DFT results

We ran the RPA on a reaction (on r²SCAN's orbitals, with some energies from r²SCAN+rVV10) on Al1 Si1 Te3 [P-31m] (remark: with the correction of another form of a product) and found that its RPA energy release (−ΔE) for the O2 uptake reaction is 9.20 eV per molecule.
We ran r²SCAN+rVV10 on La4Sn3 [I-43d] and found that its calculated E_gap is 0.00 eV.
We ran r²SCAN+U on Cu11Mn13O32 (copper manganese oxide) [C2/m] and found that its bulk modulus B is 163 GPa.
We ran r2SCAN meta-GGA on Ag2CdSiS4 [Pmn21] and found that its formation energy from the elements is -0.58 eV per atom.
We ran the study of doping limits (r²SCAN+rVV10, against HSE06's band edges) on LiNbO2 (lithium niobium oxide) [P6_3/mmc] and found that its E_C − E_F at the n-type doping limit is 0.39 eV.
When Cr1 Cu1 O6 Te1 [P4_2nm] (pair: Cr Cu) is calculated with a learned potential, the minimum MLIP antisite pair formation energy (cells relaxed with the MLIP, not with DFT) is 0.33 eV and the E(lowest other ordering) − E(crystal) from an ML potential (ML-relaxed cells without DFT relaxation, smallest cells only unless clearly negative in another) is 8 meV per atom.
When Sc3Sn [P63/mmc] is calculated with r2SCAN meta-GGA, the largest atom-resolved magnetic moment is 0.57 μB, the magnetic polarization J is 0.30 T, the magnitude of the spin polarization at the Fermi level is 22 % and the magnetic energy difference ΔE = E_other − E_FM (lowest-energy other order) is 24 meV per magnetic atom.
When B12 Cs2 H12 [Fm-3] is calculated with r2SCAN meta-GGA, the bulk modulus B is 11 GPa.
We ran r2SCAN meta-GGA on BaSn3S4 (barium tin sulfide) [Pm] and found that its magnetic moment is 0.00 μ_B/atom.
When the Mn-Co-Ga compound Mn2CoGa [Fm-3m] is calculated with PBEsol+DMFT at 600 K with a fixed double counting, paramagnetic, the E_g (DMFT, paramagnetic) is 0.0 eV, the largest DMFT instantaneous local moment m_inst along the spin quantisation axis is 3.43 μB and the DMFT persistent local moment is 3.19 μB. Measurements on Mn2CoGa (F-43m) find a band gap of 0 eV (metallic, no gap).
When Co2MnSi [Imm2] (double counting: fixed, bands: r2scan, kelvin: 600) is calculated with r²SCAN+DMFT at 600 K with a fixed double counting, paramagnetic, the E_g (DMFT, paramagnetic) is 0.0 eV, the max. long-lived local moment m_z (DMFT, PM phase) is 2.63 μB and the largest DMFT instantaneous local moment m_inst along the spin quantisation axis is 3.03 μB. Measurements on Co2MnSi (full-Heusler, Fm-3m) find a band gap of 0 eV (metallic, no gap).
When W2FeB2 (tungsten iron boride) [P4/mbm] is calculated with PBEsol with spin-orbit coupling in second variation, the PBEsol m_orb at the site with the largest local moment is 0.123 μB.
When RbSn3As3 [Pnma] is calculated with r2SCAN meta-GGA, the r2SCAN electronic dielectric constant is 11.33.
When the Rb-Li-Pb compound Rb3LiPb4 [Cmcm] is calculated with r2SCAN meta-GGA, the magnetic moment is 0.00 μ_B/atom.
We ran r²SCAN+DMFT at 600 K with a fixed double counting, paramagnetic on As1 Te2 Ti2 [R-3m] and found that its E_g (DMFT, paramagnetic) is 0.0 eV, its DMFT quasiparticle mass enhancement m*/m_b is 1.19, its coefficient of the T-linear electronic heat capacity per formula unit in DMFT is 6.3 mJ/(mol K²), its DMFT instantaneous local magnetic moment is 1.539 μB and its DMFT persistent local moment is 0.08 μB.
We ran DFT (PBEsol) on ThP (thorium phosphide) [Fm-3m] and found that its bulk modulus B is 122 GPa. As measured, it has a bulk modulus of 137 GPa (high-pressure X-ray diffraction).